Calculated properties

PET-OMat-S (machine-learned potential) predicts that ordered Ta0.5Nb0.5Ru [P4/mmm, #123] (+0.8% biaxial strain in the (001) plane) has a cell volume per atom of 16.3 Å³ per atom.
PBEsol predicts that NbScO4 [P-4m2, #115] (at 6 GPa) has an a of 3.449 angstrom, a cell parameter along the c axis of 5.072 angstrom, a mass density of 5.556 g/cm^3 and a mean nearest-neighbour (NN) spacing of 1.995 angstrom.
PBE predicts that Co3Mn [P2/m, #10] has a heat of formation of 0.09 eV per atom.
rev-vdW-DF2 predicts that PbGe3Te4 [Pm, #6] has a heat of formation of -0.14 eV per atom.
PBE gives trigonal Se [P3121] a theoretical lowest direct bandgap of 1.227 eV. Measurements on it find a smallest direct gap of 1.95 eV (at an unstated temperature).
PBE0@PBE gives ZnCl2 [Pna21] (-2.4% uniaxial strain along [010]) a theoretical band gap of 6.40 eV.
rigid-ion Morse (force field) gives SnTi2Ba3O9 [Cmmm, #65] (-2.4% uniaxial strain along [100]) an energy relative to the unstrained structure of 6.069 meV per atom and a uniaxial stress (+ tensile, − compressive) of -6.239 GPa.
PBE+D4 gives Bi8Te9 [R-3m, #166] (+2.25% biaxial strain in the (0001) plane) a cell volume per atom of 34.8 Å³ per atom. Experimentally, unstrained Bi8Te9 (R-3m) has a volume of 34.02 Å³/atom (diffraction).